When Li2WTcO6 in R3 is calculated with r2SCAN+U, the V/N is 10.1 Å³/atom.

When FeLu in No. 63 is calculated with r²SCAN, the V/N is 20.0 Å³/atom.

When N7Si4SrTi in No. 186 is calculated with r²SCAN, the V/N is 10.8 Å³/atom.

When Au4La2O2Ti in No. 64 (NM calculation) is calculated with r²SCAN, the V/N is 20.1 Å³/atom.

When B4CoSc in No. 65 is calculated with r²SCAN, the V/N is 8.6 Å³/atom.

We ran r²SCAN on Co2Sn13 in No. 2 and found that its V/N is 25.9 Å³/atom.

When GaInO5Ti in No. 2 is calculated with r2SCAN+U, the V/N is 11.1 Å³/atom.

When Au2Cu3Ti in No. 12 is calculated with r²SCAN, the V/N is 14.2 Å³/atom.

We ran r²SCAN on half-Heusler copper manganese antimonide and found that its V/N is 18.8 Å³/atom.

When CoZnZr3 in No. 99 (NM calculation) is calculated with r²SCAN, the V/N is 18.4 Å³/atom.

We ran r²SCAN on Ga4Ge3 in No. 6 and found that its V/N is 21.0 Å³/atom.

When Ba2O8S2 in No. 6 is calculated with r²SCAN, the V/N is 16.1 Å³/atom. Measurements on Ba2O8S2 (Pnma) find a volume of 14.44 Å³/atom (293 K, diffraction).

We ran r2SCAN+rVV10 on cinnabar-type mercury selenide in No. 154 and found that its V/N is 26.1 Å³/atom. In experiments on HgSe (F-43m), the volume is 28.15 Å³/atom (diffraction).

We ran r2SCAN+rVV10 on PO2 in P21/m and found that its V/N is 12.5 Å³/atom.

When CaY2HfSe6 in C2/m is calculated with r²SCAN, the V/N is 28.8 Å³/atom.

We ran r2SCAN+rVV10 on B9Br3HN9Sb2 in No. 5 and found that its V/N is 14.5 Å³/atom.

When chalcopyrite CdGeP2 in I-42d is calculated with r²SCAN, the V/N is 22.4 Å³/atom. In experiments on CdGeP2 (I-42d), the volume is 22.15 Å³/atom (diffraction).

When RuNb2O5 in Imm2 is calculated with r²SCAN, the V/N is 14.7 Å³/atom.

When Cs5Ca10Br2Cl2F21 in Cmcm is calculated with r²SCAN, the V/N is 18.5 Å³/atom.

When WO3(N2O4) in P-4 is calculated with r2SCAN+rVV10, the V/N is 13.4 Å³/atom.

We ran r²SCAN on CMgN2Ti2 in No. 164 and found that its V/N is 9.9 Å³/atom.

When BaZrP2 in Pnma is calculated with r²SCAN, the V/N is 26.7 Å³/atom.

We ran r²SCAN on ordered Ba0.4Ca0.6O in No. 166 and found that its V/N is 16.3 Å³/atom.

When BaGa5Ti3 in No. 11 is calculated with r²SCAN, the V/N is 20.1 Å³/atom.